Simulation summary

O6 Sc1 Ta1 Zr1 (space group P42nm, #102), (001) in-plane biaxial strain of +2.4% by MACE-MPA-0+D3(BJ) (machine-learned potential) → volume 12.8 Å³ per atom
RbTlPdF3Br (space group Pm), -2% biaxial strain in the (001) plane by DFT-PBEsol → volume 21.6 Å³ per atom
Hf1 Hg1 O3 (space group R-3c, #167) by DFT-r2SCAN → volume 13.0 Å³ per atom
Ni1 Si2 (space group I4/mcm, #140) by DFT-HSE06 → volume 12.1 Å³ per atom; vs observed: Ni1 Si2 (Fm-3m): volume = 13.17 Å³/atom (diffraction)
C4 O6 (space group P21/c, #14), external pressure of 2 GPa by HSE06+D3(BJ) → volume 10.4 Å³ per atom
Mg3Hg2ZnS6 (space group P3m1) by PET-OMAD-S (machine-learned potential) → volume 22.9 Å³ per atom
Cu1 Ga1 Rh2 (space group Fm-3m, #225) by r2SCAN+SOC → volume 13.1 Å³ per atom
Ca4BiTe2Br (space group I4/mmm), at 0.5 GPa by PBEsol0 → volume 30.9 Å³ per atom
Cs1 Ge1 P1 (space group P3m1, #156) by DFT-r2SCAN → volume 29.1 Å³ per atom
Lu1 Na1 Po2 (space group R-3m, #166), +2.4% uniaxial strain parallel to [11-20] by PET-MAD-S 1.6 (machine-learned potential) → volume 32.7 Å³ per atom
Hf2 Mo1 Pd1 (space group P4/mmm, #123) by SCAN → volume 17.6 Å³ per atom
VS2 (space group P63/mmc) by rVV10 → volume 17.6 Å³ per atom
Cd1 Ga1 Pt2 (space group P4/mmm, #123) by DFT-PBEsol → volume 15.6 Å³ per atom
Ir1 Nb1 Pb1 (space group F-43m, #216) by MACE-MPA-0 (machine-learned potential) → volume 21.3 Å³ per atom
Be1 S3 Te1 Zn3 (space group R3m, #160) by GAM → volume 21.5 Å³ per atom
K2PtCl6-type K2SiH6 by DFT-PBEsol → volume 12.4 Å³ per atom